DFT results

Calculations on the hafnium tin sulfide HfSnS4 (P-3m1, #164) (biaxial ε_∥ = +1.2%, (0001) plane) with PBE+D3(BJ) (remark: without LO-TO splitting) yield a highest zone-center phonon of 345 cm-1.

With SevenNet-0 (machine-learned potential), we obtain for the barium tin hafnium oxide BaSnHf2O6 (P4/mmm, #123) (remark: without LO-TO splitting) a highest zone-center phonon of 739 cm-1.

Calculations on beta-gallium(II) sulfide (-2.25% (0001) biaxial strain, out-of-plane dimension fixed) with PBE+D3(BJ) (remark: without LO-TO splitting) yield a highest zone-center phonon of 375 cm-1. Experiment gives unstrained GaS (β, P63/mmc) a highest zone-centre phonon of 359.9 cm⁻¹ (298 K, A1g mode, Raman).

Calculations on HfGe2TaO8 (C222, #21) with MACE-MPA-0 (machine-learned potential) (remark: without LO-TO splitting) yield a highest zone-center phonon of 783 cm-1.

Calculations on Ga3PBiSb (P3m1, #156) with DFT-PBE (remark: without LO-TO splitting) yield a highest zone-center phonon of 319 cm-1.

Calculations on the tantalum niobium nitride TaNb5N6 (Cm, #8) with PET-OMAD-S (machine-learned potential) (remark: without LO-TO splitting) yield a highest zone-center phonon of 658 cm-1.

With SevenNet-0 (machine-learned potential), we obtain for BaIn2SiGe (I4mm, #107) (remark: without LO-TO splitting) a highest zone-center phonon of 204 cm-1.

Calculations on ordered Cd0.5Hg0.5Te (P3m1, #156) (under uniaxial strain of +0.5% in the [11-20] direction) with DFT-PBE (remark: without LO-TO splitting) yield a highest zone-center phonon of 133 cm-1.

Calculations on rhombohedral BiAlO3 (at 2.5 GPa) with PET-MAD-S 1.6 (machine-learned potential) (remark: without LO-TO splitting) yield a highest zone-center phonon of 765 cm-1.

Calculations on Au (R-3m) with EAM (force field) (remark: without LO-TO splitting) yield a highest zone-center phonon of 111 cm-1.

Calculations on tetradymite-type Sb2SeTe2 (uniaxial strain ∥ [0001]: +3.6%, transverse dimensions constant) with PBE+D3(BJ) (remark: without LO-TO splitting) yield a highest zone-center phonon of 180 cm-1. In the lab, unstrained Sb2SeTe2 (rhombohedral tetradymite-type, R-3m) shows a highest zone-centre phonon of 168 cm⁻¹ (300 K, polarised micro-Raman).

With MACE-MPA-0 (machine-learned potential), we obtain for TiAl3O6 (R3) (remark: without LO-TO splitting) a highest zone-center phonon of 688 cm-1.